First-principles data

| formula | symmetry | functional | result | measured |
|---|---|---|---|---|
| KCuCo<sub>3</sub>O<sub>8</sub> | C2/m | hybrid DFT (HSE06) | calculated min. direct gap 2.33 eV | - |
| AcCoIrO<sub>6</sub> | P312 | hybrid DFT (HSE06) | calculated min. direct gap 1.89 eV | - |
| Sc3Cu3Bi4 | I-43d | hybrid DFT (HSE06) | calculated min. direct gap 0.70 eV; calculated energy gap including spin-orbit interaction 0.35 eV; calculated direct band gap with SOC 0.46 eV | - |
| Mg<sub>2</sub>ScO<sub>2</sub>(PO<sub>4</sub>) | C2/c | hybrid DFT (HSE06) | calculated min. direct gap 6.61 eV; calculated energy gap including spin-orbit interaction 6.50 eV | - |
| C<sub>12</sub>H<sub>8</sub>Br<sub>2</sub>GeN<sub>2</sub> | C2/c | hybrid DFT (HSE06) | calculated min. direct gap 2.34 eV; calculated energy gap including spin-orbit interaction 2.23 eV | - |
| GdAt<sub>2</sub>Cl | C2/m | hybrid DFT (HSE06) | calculated min. direct gap 3.34 eV; calculated energy gap including spin-orbit interaction 2.57 eV | - |
| TlAgRe<sub>2</sub>O<sub>8</sub> | C2/m | hybrid DFT (HSE06) | calculated min. direct gap 4.25 eV; calculated energy gap including spin-orbit interaction 4.15 eV; calculated direct band gap with SOC 4.15 eV | - |
| Ba<sub>2</sub>ScHO<sub>3</sub> | P4/nmm | hybrid DFT (HSE06) | calculated min. direct gap 5.03 eV; calculated energy gap including spin-orbit interaction 4.90 eV | - |
| 2H-AgGaO<sub>2</sub> | P6<sub>3</sub>/mmc | GW (G0W0 from r²SCAN) | calculated min. direct gap 3.62 eV; renormalisation factor Z at the valence-band maximum 0.76; quasiparticle residue at the bottom of the conduction band 0.80; calculated energy gap including spin-orbit interaction 2.21 eV; calculated direct band gap with SOC 3.58 eV | AgGaO2 (3-layer polytype, R-3m): band gap 2.5 eV (powder, diffuse reflectance); AgGaO2 (Pna21): band gap 2.19 eV (powder) |
| C<sub>24</sub>H<sub>34</sub>O<sub>2</sub>S<sub>2</sub> | P-1 | hybrid DFT (HSE06) | calculated min. direct gap 3.85 eV; calculated energy gap including spin-orbit interaction 3.79 eV | - |
| Cs2VSe2S | C2/m | r²SCAN+rVV10 | calculated min. direct gap 1.00 eV | - |
| CaSi(PO<sub>4</sub>)<sub>2</sub> | C2/m | hybrid DFT (HSE06) | calculated min. direct gap 7.86 eV; calculated energy gap including spin-orbit interaction 7.55 eV | - |
| NiVO<sub>3</sub> | P-1 | hybrid DFT (HSE06) | calculated min. direct gap 2.72 eV | - |
| Ba6Ca6Mg(CO3)13 | R3 | hybrid DFT (HSE06) | calculated min. direct gap 6.71 eV; calculated energy gap including spin-orbit interaction 6.67 eV | - |
| α-Ge<sub>3</sub>N<sub>4</sub> | - | GW (G0W0 from r²SCAN) | calculated min. direct gap 4.14 eV; renormalisation factor Z at the valence-band maximum 0.78; quasiparticle residue at the bottom of the conduction band 0.82; calculated energy gap including spin-orbit interaction 4.09 eV; calculated direct band gap with SOC 4.14 eV | - |
| LiCaAs | Pnma | hybrid DFT (HSE06) | calculated min. direct gap 1.84 eV; calculated energy gap including spin-orbit interaction 1.78 eV | - |
| Ba<sub>2</sub>CrTe<sub>3</sub> | Pnma | hybrid DFT (HSE06) | calculated min. direct gap 0.85 eV | - |
| CsKBeBr<sub>4</sub> | P2<sub>1</sub>/m | hybrid DFT (HSE06) | calculated min. direct gap 5.94 eV; calculated energy gap including spin-orbit interaction 5.86 eV | - |
| Cs<sub>2</sub>LiAu<sub>3</sub>F<sub>12</sub> | R-3 | hybrid DFT (HSE06) | calculated min. direct gap 4.65 eV; calculated energy gap including spin-orbit interaction 4.52 eV; calculated direct band gap with SOC 4.56 eV | - |
| Ba<sub>2</sub>AlSbTe<sub>5</sub> | Pnma | r²SCAN+rVV10 | calculated min. direct gap 1.72 eV; calculated energy gap including spin-orbit interaction 1.59 eV | - |
| ordered Sr<sub>1.5</sub>Ca<sub>0.5</sub>Sb | Immm | hybrid DFT (HSE06) | calculated min. direct gap 0.30 eV; calculated energy gap including spin-orbit interaction 0.29 eV; calculated direct band gap with SOC 0.30 eV | - |
| Sr2MnTaO6 | C2/m | hybrid DFT (HSE06) | calculated min. direct gap 2.58 eV; calculated energy gap including spin-orbit interaction 2.58 eV | - |
| AgIrTeO<sub>6</sub> | P-31c | hybrid DFT (HSE06) | calculated min. direct gap 0.96 eV | - |
| GaTaO<sub>4</sub> | Pbcn | hybrid DFT (HSE06) | calculated min. direct gap 4.70 eV; calculated energy gap including spin-orbit interaction 4.65 eV; calculated direct band gap with SOC 4.69 eV | GaTaO4 (P2/c): band gap 4.61 eV (powder, diffuse reflectance) |